GGA-PBEsol run on Co₂NiSi₆ in P3̄m1, No. 164, neutral Si-on-Co antisite, relative to the pure elements, supercell of 36 atoms finished: formation energy E_f = 3.1 eV
GGA-PBEsol run on Hf₂Se₃S in Cm, No. 8, 2D slab, number of layers: 1 finished: IP = 5.6 eV
PET-OMat-S+D3(BJ) (machine-learned potential) run on ScYN₂ in C2/m, No. 12 finished: bulk modulus = 175 GPa
r2SCAN+rVV10 run on NbWTe4 in Cm, sheet, 1 layer (remark: doubtful: it includes the strain energy of another functional's geometry) finished: E_form = -0.2 eV atom⁻¹
SevenNet-l3i5 (machine-learned potential) run on Mg₃SiO₅ in P4/nmm, No. 129 finished: Hill-averaged shear modulus GH = 72.76 GPa, E_VRH = 185.2 GPa, elastic constant C11 = 245.0 GPa, elastic constant C12 = 59.88 GPa, elastic constant C13 = 104.6 GPa, elastic constant C33 = 196.6 GPa
mBJ run on Zn₃BeS₄ in P3m1, No. 156 finished: calculated largest eigenvalue gap in the neighborhood of the Fermi level = 4.102 eV, calculated ε(lowest unoccupied) − ε(highest occupied) = 4.102 eV
PET-OMAD-S (machine-learned potential) run on Ti2CN in Pmmn, (010) surface, 6.4 Å film finished: surface energy = 1.8 J/m^2
r2SCAN meta-GGA run on CsYHgSe3 in Cmcm finished: volume = 32 A^3/atom [measured: volume = 30.65 Å³/atom (153 K, diffraction)]
BLYP run on AlGaIn₂S₆ in R3, No. 146, Sn atom occupying an In lattice site (site 1 of 2), site fraction 1/6 (remark: doubtful) finished: total spin magnetic moment of the cell = 0.241 Bohr magnetons, largest on-site spin moment = 0.049 Bohr magnetons
GGA-PBEsol run on Ga₄Sb₃As in P4̄3m, No. 215 finished: crystallographic density Dx = 5.518 g/cc, mean nearest-neighbour (NN) spacing = 2.554 Å, a-axis lattice constant = 6.004 Å, mean bond length at the As site for 4-fold coordination = 2.506 Å, mean bond length at the Sb site for 4-fold coordination = 2.632 Å
GGA-PBE run on (112̄0) Hg₂AsI surface in R3m, No. 160, 8.9 Å slab finished: IP = 5.1 eV
BLYP+D3(BJ) run on Ga₂Al₂TeSeS₂, 2D slab (remark: doubtful) finished: IP = 5.2 eV